Calculated properties

Calculations on Cr1 Mo2 Pt8 W1 (No. 139) with HSE06 hybrid DFT yield a formation energy from the elements of -0.33 eV per atom. With vdW-DF2, we obtain for ordered Cd0.5Hg0.5O (No. 194) an atomic volume of 18.4 Å³/atom. When Cd0.5Hg0.5O (C2/m) is measured, the volume is 15.04 Å³/atom (diffraction). Calculations on C1 Mg2 (No. 225) (biaxial ε∥ = +1.5%, (001) plane) with r2SCAN+D4 yield a frequency of the lowest Γ-point optical mode (negative values denote imaginary frequencies) of 364.0 cm^-1, a one-third of the trace of the high-frequency dielectric tensor of 7.936 and a mean long-wavelength refractive index of 2.817. Calculations on Al1 Ir2 Ti1 Y1 (No. 119) with DFT (PBEsol) yield an elastic modulus C33 of 242.6 GPa, an elastic modulus C44 of 19.93 GPa, a Poisson's ratio (Hill) of 0.416, a longitudinal wave velocity of the polycrystalline aggregate of 4.370 km s⁻¹, a vt (polycrystal) of 1.660 km s⁻¹ and a Debye temperature from elastic constants of 213.7 K. Calculations on F6 Fe1 Li1 (No. 148) (constrained to the LiOsF6 lattice) with DFT-LDA (remark: doubtful: it relaxed to a cell whose proportions differ from the given one's by over 8%) yield a maximum spin magnetic moment on a single atom of 2.227 Bohr magnetons. Calculations on Al1 Cu1 Se4 Sn1 (No. 82) with MACE-MPA-0 (machine-learned potential) yield a frequency of the lowest Γ-point optical mode (negative values denote imaginary frequencies) of 67.78 cm^-1. With RPA@r2SCAN, we obtain for As1 Na1 Zn1 (No. 187) a formation energy from the elements of -0.49 eV per atom. Calculations on Ag1 Ni4 (No. 166) with HSE06 hybrid DFT (remark: doubtful) yield a formation energy from the elements of 0.04 eV per atom. Calculations on InP3Sb4 (Cm) (on the lattice of InB3Sb4) with AM05 yield a density of states within about 0.2 eV of the Fermi energy of 0.448 states/eV per atom. With PET-MAD-S 1.6 (machine-learned potential), we obtain for Ag4 Sb1 Sn1 (No. 123) (biaxial ε∥ = +1%, (110) plane) an atomic volume of 20.4 Å³/atom. With DFT (PBEsol), we obtain for ordered NaAgBr1.5I0.5 (No. 123) a formation energy from the elements of -0.95 eV per atom. With r2SCAN+rVV10, we obtain for WCo4Al3 (I4/mmm) a magnetization M of 0.38 μ_B/atom.